Calculated properties

| crystal | space group | case | theory | remark | mean electron effective mass [electron masses] | experiment |
|---|---|---|---|---|---|---|
| CsH$_{2}$O$_{4}$Sb | P2$_{1}$ | (001) in-plane biaxial strain of -1.5% | mBJ | - | 1.02 | - |
| ordered Hf$_{0.25}$Zr$_{0.25}$Ti$_{0.5}$O$_{2}$ | Cmm2 | uniaxial strain ε = -1% along [100] | DFT-r2SCAN | doubtful | 4.07 | - |
| 14H-CSi | P3m1 | (10$\bar{1}$0) in-plane biaxial strain of +1% | GFN1-xTB (tight binding) | - | 0.63 | unstrained CSi (α, wurtzite, P63mc): electron mass = 0.6 m_e |
| Ge4SSe3 | P-1 | - | r2SCAN+rVV10 | - | 0.25 | - |
| CGeS$_{4}$ | I$\bar{4}$ | - | WC | - | 0.79 | - |
| GeN$_{4}$Si$_{2}$ | Pm | (001) plane strained biaxially by +3%, remaining dimensions unchanged | DFT-PBE | - | 0.36 | - |
| ordered In$_{0.5}$Ga$_{0.5}$AlO$_{3}$ | R3 | (0001) in-plane biaxial strain of -1.2% | DFT (LDA) | - | 0.34 | - |
| ordered Ba$_{0.5}$Ca$_{0.5}$SnO$_{3}$ | Pm | - | DFT (LDA) | - | 0.21 | - |
| ordered Mg$_{0.6}$Zn$_{0.4}$O | C2/m | uniaxial strain ε = +1.5% along [001] | DFT-PBEsol | - | 0.28 | - |
| beta-Cl$_{2}$Mg | - | (0001) in-plane biaxial strain of +1% | DFT-PBEsol | - | 0.37 | - |
| ordered Ga$_{0.75}$Al$_{0.25}$P | Cm | (010) in-plane biaxial strain of -2% | DFT-r2SCAN | - | 0.37 | - |
| F$_{2}$I$_{2}$PbSr | R$\bar{3}$m | - | DFT-PBEsol | - | 1.42 | - |
| ordered Ge$_{0.5}$Sn$_{0.5}$Si$_{2}$N$_{4}$ | P1 | uniaxially strained by +2.4% along [100], zero transverse strain | DFT-PBEsol | - | 0.33 | - |
| NaBaHfBiO6 | F-43m | -2.25% uniaxial strain along [110], other dimensions held | DFT-r2SCAN | doubtful | 0.36 | - |
| cubic CaTiO3 | Pm-3m | - | DFT (LDA) | - | 0.51 | - |
| CdCs$_{2}$I$_{6}$Sn | P4/m | - | DFT-PBEsol | - | 0.36 | - |
| O$_{8}$SiZr$_{3}$ | P$\bar{4}$3m | uniaxial strain ε = +1.2% along [110] | GLLB-SC | - | 2.94 | - |
| Ge7Si3 | R3m | - | DFT-PBE | doubtful | 0.13 | - |
| InGaZnO4 | R3m | - | PBE+D3(BJ) | - | 0.18 | InGaZnO4 (R-3m): electron mass = 0.2 m_e (Seebeck coefficient against carrier density) |
| HgI$_{4}$Na$_{2}$ | I$\bar{4}$ | (001) plane strained biaxially by +2%, remaining dimensions unchanged | DFT-PBE | - | 0.73 | - |
| I$_{6}$Pb$_{2}$Zn | P3m1 | - | DFT (LDA) | - | 0.55 | - |
| ordered Ge$_{0.5}$Si$_{0.5}$O$_{2}$ | Cmmm | - | mBJ | - | 0.39 | - |
| GaTe | - | sheet, +1% biaxial strain in its plane | DFT-r2SCAN | - | 0.28 | - |
| B$_{2}$NP | Amm2 | - | DFT (LDA) | - | 0.44 | - |
| ordered Hf$_{0.25}$Zr$_{0.75}$O$_{2}$ | C2/m | - | DFT-r2SCAN | - | 0.90 | - |
| Br$_{4}$K$_{2}$Pd | P4/mmm | - | RPBE | - | 1.01 | - |
| BiSbTe$_{3}$ | - | free-standing 2D crystal, under an in-plane biaxial strain of +3% | PBE+D3 | - | 0.09 | - |
| ordered SrHf$_{0.5}$Ti$_{0.5}$O$_{3}$ | Pmm2 | (010) in-plane biaxial strain of +3% | DFT-PBEsol | doubtful | 1.30 | - |
| GaN$_{6}$Sc$_{4}$Y | Cm | fixed YSc$_{4}$InN$_{6}$ cell | DFT-PBEsol | doubtful: the gap is so narrow that the bands may be inverted | 0.23 | - |
| B1 AgCl | - | under 4 GPa pressure | DFT-r2SCAN | - | 0.28 | AgCl (Fm-3m) at ambient pressure: electron mass = 0.43 m_e (polaron mass, cyclotron resonance) |
| La2YLuO6 | P3m1 | - | DFT-PBE | - | 1.64 | - |
| AsB$_{3}$PSb | Cm | - | DFT (LDA) | - | 0.30 | - |